crystal & symmetry & system & theory & volume [Å³/atom] & experimental value \\
\hline
BaPdS3 & P63/mmc & - & optB86b-vdW & 22.6 & - \\
half-Heusler TiRhSn & - & - & DFT-PBE & 19.7 & - \\
rhombohedral NiF$_3$ & No. 148 & - & r2SCAN+U & 10.7 & - \\
hexagonal Na$_2$CdGe & No. 194 & - & DFT-r2SCAN & 23.7 & - \\
rhombohedral Tl$_3$GeTe$_3$ & No. 148 & - & r2SCAN+rVV10 & 33.2 & - \\
orthorhombic KAsTeO$_6$ & No. 74 & no spin & r2SCAN+rVV10 & 12.8 & - \\
orthorhombic Y$_4$NiPt$_3$ & No. 25 & no spin & DFT-r2SCAN & 21.7 & - \\
monoclinic Tl$_2$PbHfSe$_4$ & No. 15 & - & r2SCAN+rVV10 & 28.0 & volume 27.82 Å³/atom (296 K, diffraction) \\
orthorhombic CeB$_2$C$_2$ & No. 55 & - & DFT-r2SCAN & 11.1 & CeB2C2 (P4/mbm): volume 11.19 Å³/atom (diffraction) \\
Ni4CuAl3 & Im-3m & - & DFT-PBE & 11.9 & - \\
Hf3As2 & Pnma & - & DFT-r2SCAN & 19.4 & - \\
La2GaGe2 & Amm2 & - & DFT-r2SCAN & 24.9 & - \\
CsInSn2Br6 & Pmn21 & - & r2SCAN+rVV10 & 35.7 & - \\
MgFe3Ge2 & P6/mmm & - & DFT-PBE & 14.6 & - \\
monoclinic Na$_2$C$_3$O$_7$ & No. 5 & - & DFT-HSE06 & 12.3 & - \\
Na3Ni5O10Br2 & P1 & - & r2SCAN+rVV10 & 14.3 & - \\